DFT results

r²SCAN gives the (101) surface plane of AgAlI₄ in No. 82 an E_surf of 0.1 J m-2.
r²SCAN predicts that Y₃O₄ in No. 15 has a calculated band gap Eg of 0.4 eV.
r²SCAN gives BaPbAc₂Ni₂Ru₂O₁₂ in No. 148 a bulk elastic modulus of 160 GPa.
r2SCAN+rVV10 predicts that GeSbSe₄ in No. 44 has a V/N of 28 Å³ per atom.
r2SCAN+U fit to orders predicts that Mn₄Al₂B₄O₁₂Te in No. 121 (transition: Néel) has a MFA antiferromagnetic transition temperature T_N by energy-mapping analysis of 37 K, a Weiss temperature θ from a fit to spin-configuration energies of -78 K, a spin-wave bandwidth (total-energy mapping method) of 5 meV and a magnon velocity from energy mapping of 1.9 km/s.
r2SCAN+rVV10 predicts that Ti₂Au₅As₂ in No. 12 has a crystal density of 12.59 g/cm3, an energy above the convex hull of competing phases of 281 meV per atom, an energy of cohesion of 4.09 eV atom⁻¹ and a density of states at the Fermi energy of 0.35 per eV per atom.
r2SCAN+rVV10 gives BaTeSe₂ in No. 113 a crystal density of 5.94 g/cm3, an energy above the convex hull of competing phases of -35 meV per atom and an energy of cohesion of 3.81 eV atom⁻¹.
the RPA on a reaction (on r2SCAN's orbitals) predicts that nickel ditelluride in No. 58 (reaction: uptake_S) has an energy released on reaction with solid S (RPA) of 0.28 eV per S atom.
r²SCAN predicts that Cr6PdGa4 in P4/mmm has a bulk elastic modulus of 96 GPa.
r²SCAN gives Ca₃CSe in No. 156 a crystal density of 2.43 g/cm3, an energy above the convex hull of competing phases of 100 meV per atom and an energy of cohesion of 4.20 eV atom⁻¹.
r2SCAN+rVV10 gives HgGa₆SiAs₈ in No. 216 an E_form of -0.3 eV atom⁻¹.
r2SCAN+rVV10 predicts that ScAs3S6 in P21 has an E_form of -0.6 eV atom⁻¹.
r2SCAN+U gives NaMg₅Ni₂O₈ in No. 71 a crystal density of 4.33 g/cm3 and an energy above the convex hull of competing phases of 23 meV per atom.
r²SCAN gives MnCoRhSi in No. 216 an E_form of -0.6 eV atom⁻¹.
r²SCAN gives MnCoAl2 in P42/mmc a crystal density of 5.58 g/cm3, an energy above the convex hull of competing phases of 44 meV per atom, an energy of cohesion of 4.17 eV atom⁻¹ and a density of states at the Fermi energy of 0.39 per eV per atom.
r2SCAN+U predicts that Co₂InAlO₆ in No. 14 has a V/N of 9 Å³ per atom.
r²SCAN predicts that CaAs₂Se₄ in No. 14 has a crystal density of 4.30 g/cm3, an energy above the convex hull of competing phases of 34 meV per atom and an energy of cohesion of 3.29 eV atom⁻¹.
r²SCAN predicts that cubic antiperovskite Mg₃AsN has a calculated band gap Eg of 2.1 eV.
HSE06 gives Be₄P₂Te in No. 156 a calculated band gap Eg of 0.8 eV.
r2SCAN+U gives Li₇Mn₉Rh₇O₃₂ in No. 160 (remark: the magnetic order is undecided) a total magnetic moment per atom of 0.5 Bohr magnetons per atom.
r2SCAN+U+rVV10 gives Bi₂NiO₅ in No. 55 an E_form of -1.1 eV atom⁻¹.
r²SCAN predicts that Tm5ZrMnCo9Si2 in P3m1 has a shear elastic modulus of 58 GPa and an E of 152 GPa.
PBEsol predicts that Ni₂AlSi in No. 225 has a shear elastic modulus of 62.4 GPa and an E of 169 GPa.
r²SCAN predicts that SrRu2Te5 in I4/mcm has a crystal density of 5.44 g/cm3, an energy above the convex hull of competing phases of 366 meV per atom, an energy of cohesion of 3.66 eV atom⁻¹ and a density of states at the Fermi energy of 0.13 per eV per atom.
r2SCAN, harmonic gives InVO4 in P21 a lowest zone-center optical phonon frequency from r2SCAN (imaginary modes shown as negative) of 119 cm⁻¹, a highest Γ-point phonon frequency without LO-TO splitting (r2SCAN) of 877 cm⁻¹, a lowest wavenumber of the cell-doubling phonons calculated with r2SCAN (negative if imaginary) of 84 cm⁻¹, a max. imag. phonon freq. (r2SCAN, listed as negative, 0 if none) of 0 cm⁻¹, a highest phonon frequency calculated with r2SCAN of 955 cm⁻¹ and a r2SCAN phonon frequency averaged over all modes of 386 cm⁻¹. Measurements on InVO4 (Cmcm) find a highest zone-centre phonon of 918 cm⁻¹ (Raman).
r2SCAN+U+rVV10 predicts that Mo₄SeF₁₆ in No. 2 has a total magnetic moment per atom of 0.0 Bohr magnetons per atom.
PBEsol predicts that Hf3VRu8Ge4 in Pm-3m has a crystal density of 12.14 g/cm3, an energy above the convex hull of competing phases of 8 meV per atom and a density of states at the Fermi energy of 0.25 per eV per atom.
r2SCAN+rVV10 predicts that Li₂C₂O₄·8H₂O in No. 2 has a bulk elastic modulus of 28 GPa.
r2SCAN+rVV10 predicts that Fe₂SBr₂ in No. 7 (remark: the magnetic order is undecided) has a maximum local magnetic moment of 3.38 Bohr magnetons and a magnetic polarization J of 0.00 T.
HSE06 gives Sr₄CuO₅ in No. 71 a maximum local magnetic moment of 0.64 Bohr magnetons and a magnetic polarization J of 0.00 T.
r²SCAN predicts that Hf₃P₄ in No. 220 has a calculated band gap Eg of 0.0 eV.
optB86b-vdW predicts that AsTeS in No. 2 has a total magnetic moment per atom of 0.0 Bohr magnetons per atom.